Compound  Space group  System  measured  Functional  Remark  Result
Ta2MgS4  Pnnm  -  -  PET-OMat-S (machine-learned potential)  -  lowest optical phonon at the zone centre (negative if imaginary) 46.83 cm⁻¹
FeMnB8  P2/m  -  -  PET-OMat-S (machine-learned potential)  -  volume 7.2 Å³/atom
PtMo2VSe8  P2/m  -  -  r2SCAN+rVV10  -  volume 21.1 Å³/atom
GaIn3Se3S  Cm  -2% biaxial strain in the (100) plane  -  r2SCAN0  -  computed band gap 2.68 eV
CS14  R-3m  at 0.5 GPa  -  DD-RSH-CAM  -  computed band gap 4.45 eV
Al2Ti5W  P-4m2  -  -  HSEsol  -  computed band gap 0.00 eV
CdZn3S3Se  Cm  -  -  PBEsol  -  density 4.703 g/cm³; mean distance to the nearest neighbour 2.361 Å; lattice constant a 14.50 Å; lattice constant b 3.913 Å; lattice constant c 6.782 Å; β of the conventional cell 117.4 °
Al5Ti4Ir  P4/mmm  -  -  PET-OMat-S (machine-learned potential)  without LO-TO splitting  highest zone-center phonon frequency 358 cm-1
BaTeSe2  P4mm  -  -  r2SCAN  -  formation energy -1.21 eV/atom
ZrC12  Fm-3m  on the lattice of ZrB12  -  HISS  -  computed band gap 0.00 eV
omega-phase titanium  -  +1% uniaxial strain along [0001]  -  optB88-vdW  doubtful: the average over energy may be far from the value at the Fermi level itself, and can even change the other way  density of states within about 0.2 eV of the Fermi level 1.072 states/eV per atom
Pt2SrO6  P-31m  -  -  r2SCAN  -  lattice constant a 5.271 Å; lattice constant c 5.300 Å; density 7.472 g/cm³; mean distance to the nearest neighbour 2.039 Å
V3WCN2  Imm2  +1.2% biaxial strain in the (010) plane  -  PET-OMAD-S (machine-learned potential)  -  energy relative to the unstrained cell 5.664 meV/atom; mean in-plane stress, positive in tension 7.544 GPa
AlCu4La5  P4/mmm  -  -  HSE06  -  volume 25.5 Å³/atom
Sr3Fe2O5  Cmmm  -  -  PBEsol  -  net magnetic moment 0.57 μB/atom
PtSnS4  P3m1  -  -  r2SCAN+rVV10  -  bulk modulus 43 GPa
Sr2ZrNbO6  Fm-3m  -  -  MACE-MPA-0 (machine-learned potential)  -  volume 14.1 Å³/atom
Al5Cu4Mn  P4/mmm  -2.25% biaxial strain in the (100) plane, other dimensions held  -  GAM  -  spin polarisation near the Fermi level -7.31 %; largest spin moment on one atom 2.293 μB
Ni2YO6  P-31m  -  -  PBEsol  -  net magnetic moment 0.06 μB/atom
K2NaYCl6  R-3  +3% biaxial strain in the (0001) plane  -  r2SCAN  -  onset of strong absorption (10 per μm) 5.940 eV; reflectance at 589 nm 6.373 %; refractive index at 589 nm 1.675; extinction coefficient at 589 nm 0.000; refractive index at 193 nm 2.128; extinction coefficient at 193 nm 0.871
Ga2S2Se  R-3m  -  -  r2SCAN+D3(BJ)  -  density of states within about 0.2 eV of the Fermi level 0.117 states/eV per atom
magnesium titanate  P4mm  -  -  MACE-MPA-0 (machine-learned potential)  -  lowest optical phonon at the zone centre (negative if imaginary) 114.1 cm⁻¹
Al3Ni2Co3Ti2  P4mm  -  -  AM05  -  net magnetic moment 0.00 μB/atom
distrontium ruthenate  I4/mmm  at 15 GPa  Sr2RuO4 (I4/mmm) at ambient pressure: volume = 13.75 Å³/atom (diffraction)  MACE-MPA-0 (machine-learned potential)  -  volume 12.8 Å³/atom
Pb2MgSSe2  Cmc21  -  -  r2SCAN  doubtful: it includes the strain energy of another functional's geometry  formation energy -0.91 eV/atom
Pt3CoFe2  Cmmm  at 10 GPa  -  r2SCAN  -  longest distance from Pt to its first shell of neighbours 2.679 Å; change in volume -3.999 %
Y4CdAuZn2  Pmm2  -  -  PBEsol  -  formation energy -0.48 eV/atom
ScPt6Ag  P4/mmm  +1.6% biaxial strain in the (001) plane  -  r2SCAN-L  -  volume 16.3 Å³/atom
Ag3SCl2  Immm  -  -  HSE06  -  density of states within about 0.2 eV of the Fermi level 0.252 states/eV per atom
CoZr2Si3  P63/mmc  -  -  SevenNet-0 (machine-learned potential)  -  elastic constant C44 64.15 GPa; Poisson's ratio (Hill average) 0.323; longitudinal speed of sound in a polycrystal 6.522 km/s; transverse speed of sound in a polycrystal 3.338 km/s; elastic Debye temperature 456.8 K
Pt3CrSe8  C2/m  -  -  BEEF-vdW  doubtful: it includes the strain energy of another functional's geometry  formation energy -0.34 eV/atom
Hg3CdS3Se  R3m  -  -  SevenNet-0 (machine-learned potential)  -  lowest optical phonon at the zone centre (negative if imaginary) -127.9 cm⁻¹